First-principles data

According to B3LYP, WCu2S2Se2 (space group P2, monoclinic) (uniaxially strained by +1.5% along [010]) has a calculated band gap of 2.2 eV.

According to PBEsol, zinc-blende BP (space group F-43m) (-3% biaxial strain in the (001) plane) (remark: without LO-TO splitting) has a highest-frequency Γ mode without LO–TO splitting of 848 cm-1. Experimentally, unstrained BP (zinc blende, F-43m) has a highest zone-centre phonon of 794 cm⁻¹ (300 K, Raman scattering).

According to MACE-MPA-0 (machine-learned potential), YLa3N (space group Pm-3m, cubic) (at the lattice parameters of La3InN) has a lowest zone-center optical phonon frequency (negative if imaginary) of 48.62 cm-1.

According to PBE, LaFe5Sn (space group P63/mmc) has a largest atomic spin magnetic moment of 2.500 Bohr magnetons.

According to MACE-MPA-0 (machine-learned potential), CdS (space group P6_3mc, hexagonal) (uniaxially strained by +0.75% along [0001]) has a strain-induced change in total energy of 0.293 meV per atom and an axial stress under uniaxial loading (tensile positive) of 0.478 GPa.

At the LDA level, Zn3CdF8 (space group C2/m, monoclinic) (remark: doubtful) shows a hole effective mass (harmonic mean over directions) of 2.167 mₑ.

According to PBE, ZnLiB2 (space group P-6m2, hexagonal) (pressure: 6 GPa) has a cell parameter a of 3.788 angstrom, a unit cell dimension c of 3.180 angstrom, a density ρ of 3.948 g/cm³, a mean nearest-neighbour distance of 1.888 angstrom, a shortest Zn–neighbor distance in the first coordination shell of 2.187 angstrom and a longest Zn bond length in the first coordination shell of 2.187 angstrom.

According to PBE, IrFeP (space group Amm2, orthorhombic) (-1% (001) biaxial strain) has a longest Ir bond length in the first coordination shell of 3.103 angstrom and a relative change in the (001) interplanar spacing of 1.277 %.